compound, space group, case, method, remark, result, experimental value
Ag2Au3S5, C2/m, -, r²SCAN, -, volume 22.6 Å³ per atom, -
Sr2InN, Cmcm, (001) surface, r2SCAN+rVV10, -, work function 3.04 eV, -
Fe2P-type dimanganese phosphide, #189, -, r²SCAN, -, volume 12.4 Å³ per atom, volume 12.26 Å³/atom (diffraction)
Ru1 Ta8 Th1, #129, (001) surface plane, r²SCAN, -, surface energy 0.98 J/m², -
K2ZrO3 (potassium metazirconate), #63, -, r²SCAN, -, volume 17.9 Å³ per atom, K2ZrO3 (Pnma): volume 18.20 Å³/atom (diffraction)
Ac3 Al3 N2 O12 Si3, #5, -, r²SCAN, -, density 6.10 g/cm³; energy above competing phases 16 meV/atom; cohesive energy 6.59 eV/atom, -
BaRhSi, P4/nmm, -, r2SCAN+rVV10, -, formation energy -0.83 eV per atom, -
"SnSe:Na ([Na] = 10^20.42 cm⁻³, growth temperature 700 °C, anion share 1)", -, -, HSE (33% exact exchange) defect energies in mass action, -, log10 of the holes per cm³ 20.41; log10 of the compensating charge per cm³ 18.48; supersaturation 0.145 eV, -
germanium-doped GaAs with a dopant concentration of 2×10¹³ cm⁻³ under an applied strain of +0.52%, -, -, effective-mass theory with HSE06 parameters and dopant level, the next with an even envelope, splitting to the next level 20.7 meV, -
HfSiO4, I41/amd, (100) surface, r2SCAN+rVV10, -, ionization energy 7.81 eV, -
Mg1 Nd1 Sb1 Sn1, #129, (102) surface plane, "PET-MAD, on structures that it relaxed and DFT didn't", "on (102), with the saddle 0.47 eV below the gas", "barrier to splitting gaseous NH3 by a learned potential, which relaxed the structures 0.00 eV", -
Cd1 Nd1 O1 P1, #166, -, r²SCAN, -, density 6.40 g/cm³; energy above competing phases -14 meV/atom, -
CaAl2O4 (calcium monoaluminate), #11, -, r²SCAN, -, density 3.63 g/cm³; energy above competing phases -12 meV/atom; cohesive energy 6.27 eV/atom, CaAl2O4 (orthorhombic): density 2.98 g/cm³ (single crystal)
Cl4 In1 K1 Tl2, #44, -, an optimally tuned hybrid with spin-orbit coupling, -, calculated band gap 2.33 eV, -
Ca2 O6 Sn1 Ti1, #14, -, r²SCAN, -, volume 11.8 Å³ per atom, -
"WSe2, doped with 10^20.6 cm⁻³ Nb, grown at 1000 °C with anion share 0.75", -, -, our DFT code (r2SCAN), -, log10 of the holes per cm³ 20.60; acceptor level 0.0823 eV; supersaturation -0.267 eV, -
Br4 Cs2 F2 Pd1, #139, (112) surface plane, r2SCAN+rVV10, -, surface energy 0.19 J/m², -
AcGaGe, Imma, (112) surface, r²SCAN, -, work function 3.57 eV, -
double perovskite Sr2InTaO6, -, -, r²SCAN, -, density 7.01 g/cm³; energy above competing phases -42 meV/atom; cohesive energy 6.08 eV/atom, -
LAU-framework SiO2 at a temperature of 225 K and a pressure of 2 bar, -, Kr alone, VASP (rev-vdW-DF2), -, barrier through the crystal 6.56 RT; log10 of the Henry constant in mmol/(g bar) 2.19, -
"neutral VV center in 3C-SiC with Ge at both the side site and the back site under (0, +2, −2)% strain", -, -, PBE spin-spin tensor, -, zero-field splitting D 1409 MHz, -
BaAl3, I41/amd, -, r²SCAN, -, magnetic moment 0.00 μB per atom, -
"Si: silicon with 1 B added and 4 Si removed, in charge state −2, structure ee2568", -, -, our DFT code (PBEsol), -, energy from the start -0.67 eV, -
NC–Si(O)–NH–Si–CH3 dimer on a +1% strained surface, -, -, r2SCAN ΔSCF with a full core hole, -, Si 2p shift of the right atom 0.76 eV, -
Al5 Ca1 Cs1 Ge3, #99, -, GGA-PBE, -, density 3.58 g/cm³; energy above competing phases 27 meV/atom; cohesive energy 3.32 eV/atom; states at Fermi level 0.24 per eV per atom, -
BiTeI (bismuth tellurium iodide), #156, (11-20) surface plane, "HSE06, with the vacuum from r2SCAN+rVV10", -, ionisation energy by HSE06 5.79 eV; electron affinity by HSE06 at the most stable face 4.06 eV, -
F5 Te1 Tl1, #62, -, r²SCAN, -, magnetic moment 0.00 μB per atom, -
ScS2, P-3m1, -, GGA-PBE, -, volume 22.8 Å³ per atom, -
TiPdGe, Pnma, -, r²SCAN, -, density 8.12 g/cm³; energy above competing phases -77 meV/atom; cohesive energy 4.96 eV/atom; states at Fermi level 0.11 per eV per atom, -
"InSe with a GaSe content of 40% and cadmium doping of 10^16.7 cm⁻³, for a growth temperature of 650 °C and an anion share of 0.89", -, -, HSE06 defect energies in mass action, -, log10 of the holes per cm³ 16.11; log10 of the compensating charge per cm³ 14.69; log10 of the solubility per cm³ 16.89; supersaturation -0.0574 eV, -
silicon doped with 1×10¹⁶ cm⁻³ gallium and strained by +0.3%, -, -, VASP (PBEsol), -, binding energy 43.2 meV; rms radius 2.55 nm, -
"ZnTe:As ([As] = 10^19.9 cm⁻³, growth temperature 1000 °C, anion share 0.3)", -, -, our DFT code (r2SCAN), "in holes, at the solubility limit", log10 of the doping limit per cm³ 20.41, -